DFT results

Cd2Sn2GeO8 (C2/m)
functional: TPSS
volume: 14 Å³/atom

rhombohedral Co₂Pd₂Mn (No. 160)
functional: PET-OMat-S (machine-learned potential)
volume: 13 Å³/atom

hexagonal CuFeP (No. 189)
functional: PBE
volume: 12 Å³/atom

MgZn4O5 (I-4m2), +1% biaxial strain in the (110) plane
functional: PBEsol
volume: 12 Å³/atom

cubic Si₃P₄ (No. 220)
functional: PBE
volume: 19 Å³/atom

monoclinic Ti₄CN₃ (No. 12), under uniaxial strain of +1.6% in the [100] direction
functional: PET-MAD-S 1.6 (machine-learned potential)
volume: 10 Å³/atom

ZnMn2Se4 (Fd-3m)
functional: MACE-MPA-0 (machine-learned potential)
volume: 22 Å³/atom

NbTiAl10 (P312)
functional: PBE
volume: 16 Å³/atom

simple cubic Bi (Pm-3m)
functional: PET-OMat-S (machine-learned potential)
volume: 35 Å³/atom
measured: Bi (R-3m): volume = 35.07 Å³/atom (78 K, diffraction)

orthorhombic TiSi₂O₆ (No. 21)
functional: rev-vdW-DF2
volume: 16 Å³/atom

tetragonal YSc₂Al₂N₅ (No. 107)
functional: vdW-DF-C09
volume: 11 Å³/atom

rhombohedral Bi₂RuFeO₆ (No. 146), biaxially strained by +0.8% in the (0001) plane
functional: MACE-MPA-0 (machine-learned potential)
volume: 13 Å³/atom

InGa3N4 (P3m1)
functional: rSCAN
volume: 12 Å³/atom

B2 TiPd (Pm-3m)
functional: EAM (force field)
volume: 17 Å³/atom
measured: volume = 16.08 Å³/atom (diffraction)

rhombohedral Mg₂SiGeO₆ (No. 146)
functional: MACE-MPA-0+D3(BJ) (machine-learned potential)
volume: 9 Å³/atom

orthorhombic In₈Sb₇As (No. 42)
functional: PET-OMat-S (machine-learned potential)
volume: 36 Å³/atom

orthorhombic NbSiCSn (No. 25)
functional: PBE
volume: 17 Å³/atom

monoclinic AsGa₂BN₄ (No. 6)
functional: PBE
volume: 11 Å³/atom

orthorhombic nickel monosilicide (No. 59)
functional: PBE
volume: 12 Å³/atom
measured: NiSi (Pnma): volume = 12.10 Å³/atom (diffraction)

cubic mercury(I) iodide (No. 225)
functional: r2SCAN+D3(BJ)
volume: 33 Å³/atom
measured: HgI (I4/mmm): volume = 34.92 Å³/atom (150 K, diffraction)

orthorhombic KLaHf₂O₆ (No. 25)
functional: MACE-MPA-0 (machine-learned potential)
volume: 14 Å³/atom

trigonal SnMoS₂Te₂ (No. 156)
functional: rev-vdW-DF2
volume: 23 Å³/atom

rhombohedral LaScBiAlO₆ (No. 146)
functional: PET-OMAD-S (machine-learned potential)
volume: 13 Å³/atom

C54 RuAl₂, under uniaxial strain of -1% in the [100] direction
functional: PBEsol
volume: 14 Å³/atom